First-principles data

* BiInGa2O6 (space group P-3m1): LDA (remark: without LO-TO splitting) maximum zone-center phonon frequency (no LO-TO splitting) 673 cm^-1
* orthorhombic Al4 Cu1 W1 (space group Cmme, orthorhombic): PET-MAD-S 1.6 (machine-learned potential) (remark: without LO-TO splitting) maximum zone-center phonon frequency (no LO-TO splitting) 362 cm^-1
* orthorhombic Si2 Ti1 V1 (space group Pmmm, orthorhombic): PET-MAD-S 1.6 (machine-learned potential) (remark: without LO-TO splitting) maximum zone-center phonon frequency (no LO-TO splitting) 442 cm^-1
* orthorhombic Si1 Ti1 (space group Cmmm, orthorhombic), +1.12% shear, axes [010] and [001]: PBEsol (remark: without LO-TO splitting) maximum zone-center phonon frequency (no LO-TO splitting) 364 cm^-1
* tetragonal ordered Ge0.25Si0.75 (space group P-4m2, tetragonal), +3% biaxial strain parallel to (100), zero out-of-plane strain: GFN1-xTB (tight binding) (remark: without LO-TO splitting) maximum zone-center phonon frequency (no LO-TO splitting) 394 cm^-1; vs expt.: Ge0.25Si0.75 (diamond-type random alloy, Fd-3m): highest zone-centre phonon = 502 cm⁻¹ (film, 300 K, Raman scattering)
* orthorhombic Al1 As1 Ga1 Sb1 (space group Pmm2, orthorhombic), biaxially strained by -1% in the (001) plane: SevenNet-0+D3(BJ) (machine-learned potential) (remark: without LO-TO splitting) maximum zone-center phonon frequency (no LO-TO splitting) 316 cm^-1
* GaSe, sheet: PBEsol (remark: without LO-TO splitting) maximum zone-center phonon frequency (no LO-TO splitting) 312 cm^-1
* tetragonal Ga1 Sb1 (space group P4/mmm, tetragonal), 1.5 GPa: PBEsol (remark: without LO-TO splitting) maximum zone-center phonon frequency (no LO-TO splitting) 114 cm^-1; vs expt.: Ga1 Sb1 (F-43m): highest zone-centre phonon = 226 cm⁻¹ (by Raman scattering, on a bulk sample)
* orthorhombic K1 Ni1 O3 Y1 (space group Imm2, orthorhombic): PET-OMAD-S (machine-learned potential) (remark: without LO-TO splitting) maximum zone-center phonon frequency (no LO-TO splitting) 583 cm^-1
* tetragonal Cd1 N2 Rb1 Sc1 (space group P-4m2, tetragonal): MACE-MPA-0 (machine-learned potential) (remark: without LO-TO splitting) maximum zone-center phonon frequency (no LO-TO splitting) 473 cm^-1
* NaBeSb (space group P63/mmc): PBEsol+D3 (remark: without LO-TO splitting) maximum zone-center phonon frequency (no LO-TO splitting) 540 cm^-1
* rhombohedral ordered Mg0.5Zn0.5O (space group R3m, rhombohedral): PBEsol (remark: without LO-TO splitting) maximum zone-center phonon frequency (no LO-TO splitting) 539 cm^-1
* Ni1 P1 S3, freestanding sheet, in-plane strain: +1.5%, biaxial: PET-OMAD-S (machine-learned potential) (remark: without LO-TO splitting) maximum zone-center phonon frequency (no LO-TO splitting) 511 cm^-1
* orthorhombic Cd1 Pb1 S1 Te1 (space group Pmmn, orthorhombic): PET-OMAD-S (machine-learned potential) (remark: without LO-TO splitting) maximum zone-center phonon frequency (no LO-TO splitting) 167 cm^-1
* monoclinic B1 C3 Fe1 Sc3 (space group Cm, monoclinic): SevenNet-0 (machine-learned potential) (remark: without LO-TO splitting) maximum zone-center phonon frequency (no LO-TO splitting) 1041 cm^-1
* tetragonal ordered Hf0.25Ti0.75 (space group P4/mmm, tetragonal), +2.25% shear, axes [110] and [001]: PET-OMAD-S (machine-learned potential) (remark: without LO-TO splitting) maximum zone-center phonon frequency (no LO-TO splitting) 216 cm^-1
* zinc blende InN: PBE (remark: without LO-TO splitting) maximum zone-center phonon frequency (no LO-TO splitting) 436 cm^-1; vs expt.: InN (F-43m): highest zone-centre phonon = 457 cm⁻¹ (film, Raman scattering)
* monoclinic Mo5 Nb2 Ti1 (space group Cm, monoclinic): MACE-MPA-0 (machine-learned potential) (remark: without LO-TO splitting) maximum zone-center phonon frequency (no LO-TO splitting) 264 cm^-1
* trigonal Cd1 Hg1 S1 Se1 (space group P3m1, trigonal): MACE-MPA-0 (machine-learned potential) (remark: without LO-TO splitting) maximum zone-center phonon frequency (no LO-TO splitting) 223 cm^-1
* B2 RuAl (space group Pm-3m), +2.4% uniaxial strain along [110], other dimensions held: PBE (remark: without LO-TO splitting) maximum zone-center phonon frequency (no LO-TO splitting) 310 cm^-1
* rhombohedral C1 Hf1 Si1 V1 (space group R3m, rhombohedral): MACE-MPA-0 (machine-learned potential) (remark: without LO-TO splitting) maximum zone-center phonon frequency (no LO-TO splitting) 483 cm^-1
* tetragonal ordered Sn0.5Ge0.25Si0.25 (space group P-4m2, tetragonal), 6 GPa: PBEsol (remark: without LO-TO splitting) maximum zone-center phonon frequency (no LO-TO splitting) 370 cm^-1
* hexagonal Mo1 N2 Ti1 (space group P-6m2, hexagonal): PBE (remark: without LO-TO splitting) maximum zone-center phonon frequency (no LO-TO splitting) 588 cm^-1
* trigonal ordered Si0.125Ge0.875 (space group P3m1, trigonal), under uniaxial strain of -3% in the [0001] direction: PBEsol (remark: without LO-TO splitting) maximum zone-center phonon frequency (no LO-TO splitting) 404 cm^-1
* Mo1 S2, freestanding sheet, in-plane strain: +4.5%, biaxial: PBE (remark: without LO-TO splitting) maximum zone-center phonon frequency (no LO-TO splitting) 435 cm^-1
* cubic Al1 C1 Ni3 (space group Pm-3m, cubic): MACE-MPA-0 (machine-learned potential) (remark: without LO-TO splitting) maximum zone-center phonon frequency (no LO-TO splitting) 534 cm^-1
* D022 NbAl3 (space group I4/mmm), +2.25% biaxial strain in the (001) plane, other dimensions held: PBEsol (remark: without LO-TO splitting) maximum zone-center phonon frequency (no LO-TO splitting) 326 cm^-1
* SnZnTe2, sheet, +3% biaxial strain in its plane: PET-MAD-S 1.6 (machine-learned potential) (remark: without LO-TO splitting) maximum zone-center phonon frequency (no LO-TO splitting) 198 cm^-1
* rhombohedral Li2 Na2 O1 Se1 (space group R-3m, rhombohedral): MACE-MPA-0 (machine-learned potential) (remark: without LO-TO splitting) maximum zone-center phonon frequency (no LO-TO splitting) 406 cm^-1
* hexagonal Mo1 Se2 Te2 W1 (space group P-6m2, hexagonal), biaxially strained by -2.25% in the (0001) plane: r²SCAN+D3(BJ) (remark: without LO-TO splitting) maximum zone-center phonon frequency (no LO-TO splitting) 351 cm^-1
* hexagonal ordered In0.5Ga0.5Se (space group P6_3mc, hexagonal), -1.5% biaxial strain parallel to (0001), zero out-of-plane strain: PET-OMat-S+D3(BJ) (machine-learned potential) (remark: without LO-TO splitting) maximum zone-center phonon frequency (no LO-TO splitting) 268 cm^-1
* tetragonal Nb1 O4 Sc1 (space group P-4m2, tetragonal): PBEsol (remark: without LO-TO splitting) maximum zone-center phonon frequency (no LO-TO splitting) 659 cm^-1